compound, symmetry, system, expt., functional, remark, result
Be15TiS16, "I-43m, no. 217", -, -, DFT (r2SCAN), the magnetic order is undecided, total magnetic moment per atom 0.06 Bohr magnetons per atom
TlSrVO4, P212121, -, -, DFT (r2SCAN), -, mass per unit volume 6.08 g/cc; energy above the lowest-energy combination of other phases -10 meV/atom; E_coh 5.43 eV per atom
Ag2NiF4, "P21/c, no. 14", -, -, DFT (r2SCAN), -, volume per atom 12.9 Å3/atom
La3AcO4Cl4, "Pmm2, no. 25", -, -, hybrid DFT (HSE06), -, theoretical E_g 5.66 eV
zircon lutetium orthovanadate, -, -, "linear thermal expansion coefficient 6.34 10⁻⁶/K (zircon, 298 to 1273 K, average over axes, high-temperature XRD)", DFT (r2SCAN), -, mean linear thermal expansion coefficient at 300 K within the full quasi-harmonic approximation (r2SCAN) 3.9 10⁻⁶/K; percentage of the positive CTE contribution offset by negative-Grüneisen modes at 300 K (r2SCAN) 24 %; minimum principal CTE α_min at 300 K (r2SCAN) 1.2 10⁻⁶/K; highest linear thermal expansivity over all directions at 300 K from r2SCAN 9.0 10⁻⁶/K
Zr4Os2N, "Fd-3m, no. 227", -, -, DFT (r2SCAN), -, compression modulus 204 GPa
BaCdSb2, "Pnma, no. 62", (301) facet, -, r²SCAN+rVV10, -, surface energy σ 0.59 J m-2
Hf8CN4, "R-3m, no. 166", -, -, DFT (r2SCAN), -, surface energy γ of the lowest-energy face in its most stable termination at the nitrogen-rich limit 1.83 J m-2; WF of the most easily formed facet in its most stable termination at the nitrogen-rich chemical potential limit 3.48 eV
Ti2FeRu3Rh2B2, "P2/m, no. 10", (001) facet, -, DFT (r2SCAN), -, r²SCAN ΔE_ads(H) -0.954 eV
Hf6PtSn2, "P-62m, no. 189", -, -, DFT (r2SCAN), -, formation energy per atom -0.56 eV per atom
AgCu2GeTe4, "I-42m, no. 121", (001) facet, -, r²SCAN+rVV10, -, surface energy σ 0.55 J m-2
Sr2NiSi, "R3m, no. 160", -, -, DFT (r2SCAN), the magnetic order is undecided, highest magnetic moment on any atom 0.08 Bohr magnetons; μ_0M_s 0.01 T; absolute value of the spin polarization at E_F 11 %
Mg2ZnS3, "Cc, no. 9", -, -, r²SCAN+rVV10, -, mass per unit volume 2.71 g/cc; energy above the lowest-energy combination of other phases 50 meV/atom; E_coh 3.83 eV per atom
Gd4CCl5, "C2/m, no. 12", -, -, DFT (r2SCAN), -, shear modulus 22 GPa; Young's modulus 56 GPa
AlTi2O5, "Cmcm, no. 63", -, -, r²SCAN+rVV10, -, mass per unit volume 3.91 g/cc; energy above the lowest-energy combination of other phases 40 meV/atom; E_coh 6.77 eV per atom
LaSnH, "Cmcm, no. 63", -, -, DFT (r2SCAN), -, compression modulus 66 GPa
Bi15Mg32PO72, "P3, no. 143", -, -, DFT (r2SCAN), -, total magnetic moment per atom 0.00 Bohr magnetons per atom
chalcopyrite CuAlSe2, I-42d, -, -, "r²SCAN, without spin-orbit coupling, over all directions", -, average electron effective mass 0.16 m₀
HoZnIn, "P63/mmc, no. 194", -, -, DFT (r2SCAN), 4f moments left out, total magnetic moment per atom 0.00 Bohr magnetons per atom
Fe3Al2, "R-3m, no. 166", -, -, DFT (r2SCAN), -, highest magnetic moment on any atom 2.34 Bohr magnetons; μ_0M_s 1.09 T; absolute value of the spin polarization at E_F 22 %; E(lowest non-FM order) − E(FM) 4 meV per magnetic atom
KGe3AsP2, "Pmc21, no. 26", (010) facet, -, r²SCAN+rVV10, -, surface energy σ 0.42 J m-2
SrLa4Pt4, "I4/m, no. 87", (100) facet, -, DFT (r2SCAN), -, surface energy σ 0.72 J m-2
Tl2Cu2SnTe4, Fmm2, -, -, hybrid DFT (HSE06), -, "hole Fermi surface complexity factor (HSE06) 2.9; HSE06 hole effective mass along the lightest direction 0.22 m₀; HSE06 hole effective mass along the heaviest direction 1.80 m₀; smallest HSE06 direct gap between the top two valence bands near the band edge 0.09 eV; assured hole complexity factor calculated with the HSE06 hybrid functional 2.7; assured m*_DOS,h (HSE06) 0.98 m₀"
Ta3Nb2Ru, "C2/m, no. 12", (310) facet, -, DFT (r2SCAN), -, surface energy σ 2.61 J m-2
rock-salt YN, Fm-3m, -, "smallest direct gap 1.45 eV (powder, optical absorption edge), band gap 1.5 eV", hybrid DFT (HSE06), -, theoretical E_g (direct) 1.55 eV; bandgap calculated with spin–orbit coupling (SOC) 1.06 eV
ordered PbSe0.25S0.75, "R-3m, no. 166", -, -, DFT (r2SCAN), -, compression modulus 56 GPa
Sc2TiN, "Immm, no. 71", (105) facet, -, r²SCAN+rVV10, -, surface energy σ 1.71 J m-2
HfSiAs, "P4/nmm, no. 129", -, -, DFT (r2SCAN), -, volume per atom 17.7 Å3/atom
scandium oxysulfide (Sc2O2S), "P63/mmc, no. 194", -, -, r²SCAN+rVV10, -, shear modulus 77 GPa; Young's modulus 198 GPa
CuGaSeS, I212121, -, CuGaSeS (I-42d): optical gap 1.92 eV (absorption), hybrid DFT (HSE06), -, theoretical E_g 1.79 eV
WRu3, "P63/mmc, no. 194", neutral vacant tungsten site, -, r²SCAN with the RPA's correction, -, RPA-corrected E_f(V_W) 3.35 eV
M'-type terbium tantalate, -, -, -, DFT (r2SCAN), -, compression modulus 165 GPa